According to EAM (force field), CoPt2Cu2 (R3m) has a wavenumber of the lowest-lying optical phonon at the Brillouin zone centre (negative if imaginary) of 41.83 cm⁻¹.

At the PBE level, La2ZnTi3O10 (lanthanum zinc titanium oxide) (I-4m2) (-0.5% (001) biaxial strain) shows an E_strain of 0.497 meV/atom and a mean in-plane stress (negative in compression) of -1.178 GPa.

At the PBEsol level, Ti8C5 (titanium carbide) (R-3m) ((11-20) plane strained biaxially by +1%, remaining dimensions unchanged) shows a density of states N(E) averaged over approximately EF ± 0.4 eV of 0.514 states/eV per atom, an E_strain of 3.310 meV/atom and a mean in-plane stress (negative in compression) of 4.193 GPa.

At the PET-OMat-S (machine-learned potential) level, RuTe2 (Pa-3) (+2% biaxial strain in the (001) plane) shows an E_strain of 13.99 meV/atom and a mean in-plane stress (negative in compression) of 4.784 GPa.

According to r2SCAN, B11 ZrAg (P4/nmm) (remark: without LO-TO splitting) has a highest-frequency Γ mode without LO–TO splitting of 212 cm⁻¹.

According to PET-MAD-S 1.6+D3(BJ) (machine-learned potential), Ba2Cd2BiAsF2 (P4mm) (-0.5% biaxial strain in the (001) plane) has a V/N of 24.6 A^3/atom.

According to PET-OMat-S (machine-learned potential), trigonal kalsilite (KAlSiO4) ((0001) plane strained biaxially by -3%, remaining dimensions unchanged) has an E_strain of 11.58 meV/atom and a mean in-plane stress (negative in compression) of -4.430 GPa.

At the LDA (VWN) level, HfSSe (P3m1) (-1.5% uniaxial strain along [0001]) shows a calculated E_gap of 0.42 eV.

According to PBE, Ge1 Pb5 Si2 (Cm) (constrained to the Sn5GeSi2 lattice) has a density of states N(E) averaged over approximately EF ± 0.2 eV of 0.161 states/eV per atom.

At the LDA level, S4 Te4 W3 Zr1 (P3m1) shows a density of states N(E) averaged over approximately EF ± 0.4 eV of 0.269 states/eV per atom.

At the PBEsol level, LaCo2Ge2 (I4/mmm) shows a length of lattice vector a of 4.010 Å, a lattice constant c of 10.29 Å, a D_calc of 8.072 g/cm^3 and a ⟨dNN⟩ of 2.494 Å. As measured, LaCo2Ge2 (I4/mmm) has a = 4.11, c = 10.26 Å (powder X-ray diffraction).

At the PBEsol level, C5 Si4 Ta1 (P3m1) (-0.75% (0001) biaxial strain) shows a V/N of 11.0 A^3/atom.

According to GW (G₀W₀@PBE), diamond cubic Si has a calculated E_gap of 1.11 eV. In experiments on it, the band gap is 1.11 eV (diamond, 298 K).

According to PBEsol, Ge3Si5C4 (Pm) has a density of states N(E) averaged over approximately EF ± 0.4 eV of 0.181 states/eV per atom.

At the PBE+U level, Cs2LiMn3F12 (cesium lithium manganese fluoride) (R-3m) shows a net magnetic moment μ of 0.22 μ_B/atom.

According to PBE+D3(BJ), Mg1 P2 Te6 Ti1 (C2) (remark: not the ground state) has a net magnetic moment μ of 0.06 μ_B/atom.

At the r2SCAN+rVV10 level, Bi1 Ge2 Sb1 Se5 (R3m) (remark: doubtful: it includes the strain energy of another functional's geometry) shows a formation energy per atom of -0.25 eV atom⁻¹.

At the PBE level, BaGaGeH (P3m1) shows a Voigt–Reuss–Hill shear modulus of 32.41 GPa, an E_VRH of 77.13 GPa, a second-order elastic constant C11 of 102.5 GPa, a second-order elastic constant C12 of 20.58 GPa, a second-order elastic constant C13 of 20.34 GPa and a second-order elastic constant C33 of 58.33 GPa.

At the MACE-MPA-0 (machine-learned potential) level, V3InO6 (vanadium indium oxide) (R3) (remark: doubtful) shows a bulk modulus B of 46 GPa.

According to r2SCAN+D3(BJ), Mo2 S1 Se2 Te1 (Cm) (under uniaxial strain of +2.4% in the [001] direction) has a harmonic average of the effective mass of holes over crystal directions of 0.961 m_e, an E_strain of 5.895 meV/atom and an applied uniaxial stress (σ > 0 for tension) of 3.810 GPa.

At the r2SCAN level, Y3Sc2AlN6 (yttrium scandium aluminum nitride) (P2/m) shows a V/N of 12.8 A^3/atom.

According to PBEsol, L11 NiCu (R-3m) (-1% biaxial strain in the (0001) plane) (remark: doubtful) has a net magnetic moment μ of 0.04 μ_B/atom.

According to HSE06, Ge1 Li8 O6 (R-3) ((0001) plane strained biaxially by +1.6%, remaining dimensions unchanged) has a calculated smallest valence-to-conduction band gap at the same k-point of 5.760 eV.

According to PBE, Mg2InVO6 (magnesium indium vanadium oxide) (Cc) (+2% (001) biaxial strain) has a calculated smallest valence-to-conduction band gap at the same k-point of 1.990 eV.